Computed values

Calculations on orthorhombic ZrNiSi2 [Pmn21] ((100)-plane biaxial strain: -0.75%) with SevenNet-0 (machine-learned potential) yield a V/N of 14.3 Å3/atom.

Calculations on cubic CuZr [Pm-3m] ((111)-plane biaxial strain: +1.5%) with DFT (PBEsol) yield a V/N of 17.1 Å3/atom.

With MACE-MPA-0 (machine-learned potential), we obtain for monoclinic Ga4Al4N5P3 [Pm] (uniaxial strain ε = -0.75% along [001]) a V/N of 14.2 Å3/atom.

With r2SCAN meta-GGA, we obtain for orthorhombic RuCo3NiSi10 [Imm2] ((001)-plane biaxial strain: +1%) a V/N of 13.2 Å3/atom.

With r2SCAN meta-GGA, we obtain for cubic GeC7 [P-43m] ((001)-plane biaxial strain: -1%) a V/N of 7.0 Å3/atom.

Calculations on MgCuO2 [Cm] with DFT (PBE) yield a V/N of 12.1 Å3/atom.

Calculations on AuBr [P42/ncm] (-1% uniaxial strain along [100]) with PBE+D3(BJ) yield a V/N of 27.2 Å3/atom. When unstrained AuBr (P42/ncm) is measured, the volume is 28.02 Å³/atom (diffraction).

With optB88-vdW, we obtain for orthorhombic HfSnSi [Fdd2] (at 1.5 GPa) a V/N of 19.8 Å3/atom.

With DFT-LDA, we obtain for tetragonal V4Zn5 [I4/mmm] ((001)-plane biaxial strain: -1.6%) a V/N of 12.7 Å3/atom. Measurements on unstrained V4Zn5 (I4/mmm) find a volume of 14.22 Å³/atom (diffraction).

Calculations on trigonal Ga3NAs2 [P3m1] with PET-OMat-S (machine-learned potential) yield a V/N of 19.6 Å3/atom.

Calculations on hexagonal Sc2PdO3S [P-6m2] with DFT (PBEsol) yield a V/N of 14.3 Å3/atom.

With DFT (PBEsol), we obtain for BiScO3 [R3m] a V/N of 14.3 Å3/atom. In the lab, BiScO3 (C2) shows a volume of 13.73 Å³/atom (diffraction).

With MACE-MPA-0 (machine-learned potential), we obtain for tetragonal Pt2ZnAg [P4/mmm] a V/N of 15.7 Å3/atom.

With DFT (PBE), we obtain for orthorhombic MnFePtCo5 [Pmmm] (uniaxial strain ε = +1% along [010]) a V/N of 12.0 Å3/atom.

With DFT-LDA, we obtain for trigonal In3Al3PSb5 [P3m1] a V/N of 29.6 Å3/atom.

Calculations on hexagonal Mn2CoFeGe2 [P-6m2] with MACE-MPA-0 (machine-learned potential) yield a V/N of 12.6 Å3/atom.

With DFT (PBEsol), we obtain for rhombohedral PbSi7C8 [R3m] ((0001)-plane biaxial strain: +0.5%) a V/N of 11.3 Å3/atom.

Calculations on tetragonal ReMn5Pt2 [P4/mmm] ((001)-plane biaxial strain: +1.5%) with DFT (PBE) yield a V/N of 13.4 Å3/atom.

Calculations on tetragonal Fe2Pt3Pd3 [P4mm] ((001)-plane biaxial strain: +2.4%) with PET-OMat-S (machine-learned potential) yield a V/N of 15.0 Å3/atom.

With EAM (force field), we obtain for cubic CoFe [Pm-3m] a V/N of 11.4 Å3/atom. Experimentally, CoFe (Pm-3m) has a volume of 11.66 Å³/atom (diffraction).

With DFT (PBE), we obtain for cubic perovskite CaZrO3 a V/N of 14.2 Å3/atom. In experiments on it, the volume is 12.99 Å³/atom (diffraction).

With PET-MAD-S 1.6 (machine-learned potential), we obtain for gamma-Ge3N4 [Fd-3m] a V/N of 9.9 Å3/atom.

Calculations on R8 Si [R-3] (at 2.5 GPa) with DFT (PBE) yield a V/N of 17.8 Å3/atom. As measured, Si (Fd-3m) at ambient pressure has a volume of 20.02 Å³/atom (diffraction).

Calculations on orthorhombic CdMn2O4 [Fddd] with MACE-MPA-0 (machine-learned potential) (remark: doubtful) yield a V/N of 12.6 Å3/atom.